DFT results

1. GeHf2O6 (space group C222): DFT-r2SCAN average volume per atom 22 Å^3/atom
2. CuPt-ordered GaInP₂ (space group R3m): MACE-MPA-0 (machine-learned potential) average volume per atom 24 Å^3/atom
3. Pb7S4Se3 (space group R3m): PET-OMat-S (machine-learned potential) average volume per atom 28 Å^3/atom
4. InN, -1.5% biaxial strain parallel to (0001): PET-OMat-S+D3(BJ) (machine-learned potential) average volume per atom 15 Å^3/atom; vs experiment: unstrained InN (P63mc): volume 15.39 Å³/atom (diffraction)
5. orthorhombic Pb₄Pt (space group Ccce): DFT-PBEsol average volume per atom 27 Å^3/atom; vs experiment: Pb4Pt (P4/nbm): volume 26.55 Å³/atom (diffraction)
6. rhombohedral CrCuS₂ (space group R3m), +2% biaxial strain parallel to (0001): DFT-PBEsol average volume per atom 16 Å^3/atom; vs experiment: unstrained CrCuS2 (R3m): volume 16.35 Å³/atom (diffraction)
7. tetragonal NbP (space group I4₁md), under uniaxial strain of -2% in the [001] direction: DFT-PBEsol average volume per atom 15 Å^3/atom
8. rutile MgF₂ (space group P4₂/mnm), at 7.5 gigapascals: DFT-PBEsol average volume per atom 10 Å^3/atom; vs experiment: MgF2 (P42/mnm) at ambient pressure: volume 10.87 Å³/atom (diffraction)
9. rhombohedral In₄P₃As (space group R3̄m): DFT-PBEsol average volume per atom 21 Å^3/atom
10. hexagonal GeC (space group P6̄m2): GFN1-xTB (tight binding) average volume per atom 11 Å^3/atom
11. monoclinic AlGaSc₂O₆ (space group Cm): DFT-PBE average volume per atom 11 Å^3/atom
12. CdH2O2 (space group P-3m1): rev-vdW-DF2 average volume per atom 10 Å^3/atom; vs experiment: CdH2O2 (Cm): volume 9.85 Å³/atom (diffraction)
13. cubic TiGeO₄ (space group F4̄3m): DFT (LDA) average volume per atom 22 Å^3/atom
14. hexagonal Ti₄SiPd (space group P6̄m2): PET-OMat-S (machine-learned potential) average volume per atom 16 Å^3/atom
15. orthorhombic ZrSi₂O₆ (space group C222): DFT (LDA) average volume per atom 17 Å^3/atom
16. SrCa2F6 (space group P-3m1): DFT-PBE average volume per atom 15 Å^3/atom